First-principles data

| Formula | Space group | Case | Method | Remark | Result | measured |
|---|---|---|---|---|---|---|
| tetragonal GeSe₂ (germanium diselenide) | P4₁2₁2, no. 92 | - | DFT (r2SCAN) | - | average volume per atom 28 Å³ per atom | - |
| tetragonal CuZn₂Al | I4̄m2, no. 119 | - | DFT (r2SCAN) | - | ab-plane ρ × λ 7.218 10⁻¹⁶ Ω m²; bulk resistivity × MFP, c direction 8.249 10⁻¹⁶ Ω m² | - |
| Na3VS2Se2 | Cmm2 | - | DFT-PBEsol | - | polycrystalline shear modulus in the Voigt-Reuss-Hill approximation 3.26 GPa; isotropic Young's modulus in the Voigt–Reuss–Hill (VRH) scheme 8.70 GPa; highest phonon frequency at q = 0 for the cell used in the calculation 482.5 1/cm; Hill-averaged Poisson ratio 0.335; longitudinal sound speed in the polycrystalline material 2.756 km/s; S-wave velocity of the polycrystalline material 1.374 km/s | - |
| BeZnSe2 | P3m1 | -3% uniaxial strain along [0001] | DFT (r2SCAN) | - | mean strain normal to the load axis 0.678 % | - |
| monoclinic Ga₃AlNAs₃ | Pm, no. 6 | - | DFT (LDA) | - | lowest optical phonon frequency at Γ (imaginary shown as negative) 43.30 1/cm | - |
| rhombohedral MgHg₃S₃Se | R3m, no. 160 | - | r²SCAN50+SOC | - | calculated VBM–CBM gap 2.6 eV | - |
| trigonal AlB₂N₃ | P3m1, no. 156 | (112̄0) plane strained biaxially by +1% | PET-OMAD-S (machine-learned potential) | - | strain-induced change in total energy 3.110 meV per atom; mean in-plane stress (negative in compression) 6.641 GPa | - |
| tetragonal Ru₂Cu | I4/mmm, no. 139 | lattice parameters set to Ru₂Pt values | SOGGA | - | average DOS within approximately ±0.2 eV of the Fermi level 0.902 states/eV per atom; mean Fermi velocity ⟨vF⟩ 4.831 10⁵ m/s; polarization-averaged intraband plasma energy 6.797 eV; bare in-plane plasma frequency ωp,ab 7.399 eV; ħω_p,c 5.396 eV; directionally averaged resistivity–mean free path product 5.874 10⁻¹⁶ Ω m² | - |
| BaCu2Te2 | P-3m1 | - | DFT (r2SCAN) | - | conduction-band effective mass 0.42 m0 | - |
| hexagonal AuZn₅ | P6̄2m, no. 189 | 10 GPa | hybrid DFT (HSE06) | - | average volume per atom 14 Å³ per atom | - |
| cuprite copper(I) oxide | - | under uniaxial strain of +2.25% in the [111] direction | optB88-vdW | - | calculated VBM–CBM gap 0.5 eV | unstrained Cu2O (cuprite, Pn-3m): band gap = 2.2 eV |
| monoclinic Mg₆S₅Se | C2/m, no. 12 | - | DFT-PBEsol | - | S-wave velocity of the polycrystalline material 4.199 km/s; Debye temperature from elastic constants 529.0 K | - |
| rhombohedral CdZr₂N | R3̄m, no. 166 | lattice parameters set to MgZr₂N values | MS-PBEl | - | average DOS within approximately ±0.2 eV of the Fermi level 0.593 states/eV per atom; mean Fermi velocity ⟨vF⟩ 3.878 10⁵ m/s | - |
| tetragonal BeMgCd₂Te₄ | P4̄2m, no. 111 | - | HSE12s | - | calculated VBM–CBM gap 2.4 eV | - |
| cubic RbTcF₆ | Fm3̄m, no. 225 | (110) plane strained biaxially by +3% | HSE12s | doubtful | calculated direct band gap 2.878 eV | - |
| orthorhombic AgAuCuSbTe₄ | P222, no. 16 | - | hybrid DFT (HSE06) | - | average DOS within approximately ±0.2 eV of the Fermi level 0.547 states/eV per atom | - |
| tetragonal InAl₃Sb₄ | I4̄2m, no. 121 | (100) plane strained biaxially by -1% | PET-OMAD-S (machine-learned potential) | - | strain-induced change in total energy 1.361 meV per atom; mean in-plane stress (negative in compression) -0.734 GPa | - |
| rhombohedral La₂PSe | R3̄m, no. 166 | - | DFT-PBEsol | - | Debye temperature from elastic constants 294.7 K | - |
| monoclinic Al₂Se₅ | C2/m, no. 12 | - | r²SCAN+D3(BJ) | - | length of lattice vector a 12.76 angstrom; lattice parameter b 3.774 angstrom; lattice parameter c 9.012 angstrom; theoretical density 4.274 g/cm3; average nearest-neighbor distance ⟨dNN⟩ 2.411 angstrom; conventional unit cell angle β 126.5 deg | - |
| cubic LaPtCu₄ | F4̄3m, no. 216 | - | vdW-DF3-opt1 | - | ΔHf -0.3 eV/atom | - |
| monoclinic Sn₃Si₆C | Cm, no. 8 | - | hybrid DFT (HSE06) | - | conduction-band effective mass 0.26 m0 | - |
| Mn3NiN | P-4m2 | - | MACE-MPA-0 (machine-learned potential) | doubtful | ΔHf -0.2 eV/atom | - |
| tetragonal MnGaGe | P4/nmm, no. 129 | (100) plane strained biaxially by -1.2% | DFT (r2SCAN) | - | lattice parameter c 5.825 angstrom; theoretical density 7.025 g/cm3; average nearest-neighbor distance ⟨dNN⟩ 2.499 angstrom; shortest Ga–neighbor distance in the first coordination shell 2.463 angstrom; longest Ga–neighbour distance in the first coordination sphere 2.831 angstrom; strain component in the direction normal to (100) 0.619 % | unstrained MnGaGe (P4/nmm): a = 3.966, c = 5.885 Å |
| SrN2 | I4/mmm | - | DFT-PBEsol | - | average volume per atom 15 Å³ per atom | - |
| monoclinic In₂GeI₄ | C2/m, no. 12 | lattice parameters set to In₂SnI₄ values | BEEF-vdW | - | calculated direct band gap 1.770 eV | - |
| rhombohedral HgSiF₆ (mercuric hexafluorosilicate) | R3̄, no. 148 | - | SevenNet-0 (machine-learned potential) | - | average volume per atom 14 Å³ per atom | - |
| rhombohedral Cd₂Zn₂S₃Te | R3m, no. 160 | (0001) plane strained biaxially by -2% | SG4 | without LO-TO splitting | highest phonon wavenumber at q = 0 (without LO–TO splitting) 332 1/cm | - |
| CsLiZnO2 | P3m1 | - | DFT-PBEsol | - | mh* (harmonic average over directions) 1.856 m0; polycrystalline shear modulus in the Voigt-Reuss-Hill approximation 39.82 GPa; isotropic Young's modulus in the Voigt–Reuss–Hill (VRH) scheme 100.5 GPa; elastic stiffness c11 129.6 GPa; elastic stiffness c12 43.91 GPa | - |
| scheelite-type barium molybdate | - | (001) plane strained biaxially by -0.75% | DFT-PBEsol | - | average volume per atom 16 Å³ per atom | unstrained BaMoO4 (I41/a): volume = 16.67 Å³/atom (298 K, diffraction) |
| Ta4ON | I-4m2 | on the lattice of Ta4CN | r²SCAN+rVV10 | - | average DOS within approximately ±0.2 eV of the Fermi level 0.411 states/eV per atom | - |
| CaAgCuSi2 | I-4m2 | at 4.5 GPa | hybrid DFT (HSE06) | - | calculated VBM–CBM gap 0.0 eV | - |
| rhombohedral Y₂N | R3̄m, no. 166 | - | r²SCAN-L | - | average DOS within approximately ±0.2 eV of the Fermi level 0.929 states/eV per atom | - |